Computed values

Formula & Symmetry & Case & Functional & Volume [A^3/atom] & expt. \\
\hline
Ag$_2$BaSe$_4$Ti & I222, no. 23 & (010) biaxial strain, ε = -1% & GGA-PBE & 28.1 & - \\
ordered Cd$_{0.5}$Hg$_{0.5}$Te & P$\bar{4}$m2, no. 115 & uniaxial strain ∥ [100]: -2% & GGA-PBEsol & 34.2 & - \\
O3-CoNaO$_2$ & - & uniaxial strain ∥ [1$\bar{1}$00]: +0.8% & GGA-PBEsol & 9.3 & - \\
FeCo2 & C2/m & - & SevenNet-0 (machine-learned potential) & 10.7 & - \\
CGeSi$_2$ & R3m, no. 160 & uniaxial strain ∥ [0001]: -1.5% & r²SCAN+rVV10 & 15.0 & - \\
spinel CdIn$_2$O$_4$ & Fd$\bar{3}$m, no. 227 & - & vdW-DF-C09 & 14.1 & volume = 13.75 Å³/atom (diffraction) \\
AuLi3 & Pm-3m & - & revPBE & 16.0 & AuLi3 (Fm-3m): volume = 15.64 Å³/atom (diffraction) \\
Cd$_5$S$_2$SeTe$_2$ & R3m, no. 160 & uniaxial strain ∥ [0001]: -1.5% & GGA-PBEsol & 28.8 & - \\
Pb3Ge5 & P3m1 & - & GGA-PBE & 30.1 & - \\
HfMoO$_5$ & I4mm, no. 107 & - & GGA-PBEsol & 19.1 & - \\
ordered Sn$_{0.75}$Ge$_{0.25}$Se & P4/mmm, no. 123 & - & LDA & 24.5 & - \\
Ga$_3$PdSr & Cmcm, no. 63 & uniaxial strain ∥ [100]: +1% & GGA-PBEsol & 19.9 & - \\